First-principles data

formula & space group & case & functional & remark & result & experimental value \\
\hline
tin platinum selenide (SnPtSe4) & No. 74 & - & PET-OMat-S (machine-learned potential) & - & volume per atom 26.5 Å³/atom & - \\
MgSnBi2 intermetallic & No. 160 & neutral magnesium antisite on the tin site, 28-atom cell & DFT-PBE & doubtful & N(E) within ~0.4 eV of EF 0.361 states/eV per atom & - \\
K4Ag2NbVS8 & No. 22 & - & DFT-PBE & - & volume per atom 28.2 Å³/atom & - \\
Hf3ZrSe8 & P2/m & neutral Se vacancy (site 4 of 4), 24-atom cell, from the pure elements & PET-OMat-S+D3(BJ) (machine-learned potential) & - & defect formation energy 3.69 eV & - \\
KNaPbPN & No. 25 & - & DFT-PBE & - & alloy formation enthalpy from the P-4m2 parent compounds KNaPbN2 and KNaPbP2 42.85 meV atom⁻¹ & - \\
PbSn intermetallic & No. 216 & neutral lead vacancy, 32-atom cell & RPBE & doubtful & N(E) within ~0.4 eV of EF 0.474 states/eV per atom & - \\
RuIrGaAl intermetallic & No. 99 & (110) surface plane, 6.3 Å film & MS2 & doubtful: it includes the strain energy of another functional's geometry & γ_surf 2.32 J/m^2 & - \\
rh-diindium trioxide & - & (0001) surface plane, 9.7 Å film & HSE06@PBE & - & VBM depth below vacuum 7.71 eV & In2O3 (Ia-3): ionisation energy = 8.15 eV \\
3R-molybdenum(IV) selenide & - & 2D slab, 4 layers & rev-vdW-DF2 & doubtful & EA 4.21 eV & - \\
ScInN2 & C2/m & - & PET-OMat-S (machine-learned potential) & - & bulk modulus K 178 GPa & - \\
magnesium zinc cadmium oxide (Mg2ZnCd5O8) & No. 6 & - & WC & doubtful: the gap is so narrow that the bands may be inverted & average electron effective mass 0.09 m_0 & - \\
hafnium tungsten carbide (Hf3W3C5) & No. 8 & - & DFT-r2SCAN & - & lattice parameter a 5.473 angstrom; b 9.462 angstrom; lattice constant c 5.492 angstrom; lattice parameter β (conventional cell) 109.6 degrees & - \\
tin platinum sulfide (SnPtS4) & No. 10 & - & DFT (LDA) & - & hole effective mass (harmonic mean over directions) 0.462 m_0 & - \\
Al6C3SeS2 & P31m & - & DFT-PBEsol & - & volume per atom 15.8 Å³/atom & - \\
sulvanite copper niobium sulfide & No. 215 & neutral niobium vacancy, 32-atom cell & r2SCAN+rVV10 & - & total spin moment per cell 1 Bohr magnetons; largest atomic spin magnetic moment 0.124 Bohr magnetons & - \\
niobium carbide (Nb4C3) & No. 160 & - & DFT-PBE & - & N(E) within ~0.2 eV of EF 0.444 states/eV per atom & - \\
ordered Si0.5Ge0.5 & No. 15 & neutral germanium vacancy, 32-atom cell & AM05 & - & N(E) within ~0.4 eV of EF 0.208 states/eV per atom & - \\
strontium aluminum indium sulfide (Sr2Al3InS8) & No. 6 & - & PET-OMat-S+D3(BJ) (machine-learned potential) & - & VRH shear modulus G 24.24 GPa; Young's modulus (Voigt–Reuss–Hill average) 60.40 GPa; highest Γ-point phonon frequency of the simulation cell 497.6 cm-1; alloy formation enthalpy from the Cccm parent compounds SrIn2S4 and SrAl2S4 10.66 meV atom⁻¹; Poisson's ratio from the Hill-averaged bulk and shear moduli 0.246; aggregate compressional wave velocity VP 4.767 km/s & - \\
ZrTiO4 & Pmc21 & - & DFT-PBE & - & computed VBM–CBM gap 2.84 eV & ZrTiO4 (alloy, Pbcn): band gap = 3.65 eV (diffuse reflectance at room temperature) \\
Ti2MoAl intermetallic & No. 225 & (110) surface plane, 6.7 Å film & DFT (LDA) & doubtful: it includes the strain energy of another functional's geometry & γ_surf 2.44 J/m^2 & - \\
Sn2NBr & No. 31 & 2D slab, 2 layers & SCAN & - & EA 4.98 eV & - \\
ordered InP0.5As0.5 & No. 6 & neutral indium antisite on the phosphorus site (site 3 of 3), 24-atom cell, from the pure elements & PET-OMAD-S+D3(BJ) (machine-learned potential) & - & defect formation energy 2.29 eV & - \\
rhombohedral bismuth(III) iodide & No. 148 & - & PBE+D3(BJ) & - & volume per atom 42.2 Å³/atom & volume = 42.23 Å³/atom (diffraction) \\
cubic scandium(III) nitride & - & (001) surface plane, 11.2 Å film & DFT-PBE & doubtful & WF 3.56 eV & - \\
c-boron monophosphide & - & - & DFT-r2SCAN & - & volume per atom 11.7 Å³/atom & volume = 11.77 Å³/atom (diffraction) \\
CO2 (carbon dioxide) & No. 46 & - & DFT-PBEsol & - & lattice parameter a 8.601 angstrom; b 6.394 angstrom; lattice constant c 4.036 angstrom & - \\
Pb3S2Se & No. 12 & - & DFT-PBEsol & doubtful & hole effective mass (harmonic mean over directions) 0.129 m_0 & - \\
BiSb3Te6 & Cm & neutral Te vacancy (next to 2 Bi), 30-atom cell & r2SCAN+D3(BJ) & doubtful: the average over energy may be far from the value at the Fermi level itself, and can even change the other way & N(E) within ~0.4 eV of EF 0.134 states/eV per atom & - \\
rutile GeO2 & P42/mnm & (001) surface, 4.3 Å film & revTPSS & doubtful: it includes the strain energy of another functional's geometry & γ_surf 2.35 J/m^2 & - \\
CoNiGeSi & - & (001)-cut slab, about 9 Å thick (on the ordered crystal's own axes), with Pt for the outermost Co & DFT (LDA) & - & WF 4.89 eV & - \\
W3MoSe5STe2 & No. 6 & - & DFT-PBE & doubtful: it includes the strain energy of another functional's geometry & E_form -0.47 eV/atom & - \\
ordered Mg0.5Zn0.5Se & No. 156 & (11-20) surface plane, 8.2 Å film & DFT-PBEsol & - & EA 3.66 eV & - \\